Crystal  Symmetry  Method  Wavenumber of the most intense infrared band (HSE06) [cm-1]  Integrated molar absorption coefficient of the strongest IR line at the HSE06 level [km/mol per formula unit]  Total IR intensity per unit volume (HSE06) [km/mol per Å³]  Fraction of the total IR intensity in the strongest line (HSE06) [%]  ω_max(Γ) in HSE06 without LO-TO splitting [cm-1]  experiment
Mg2PN3  Cmc21  DFT-HSE06  997  1305  97.23  21  1021  -
Ca(OH)2  P-3m1  HSE06+D3  288  1236  38.41  62  3874  highest zone-centre phonon = 3637 cm⁻¹ (portlandite, powder, FTIR)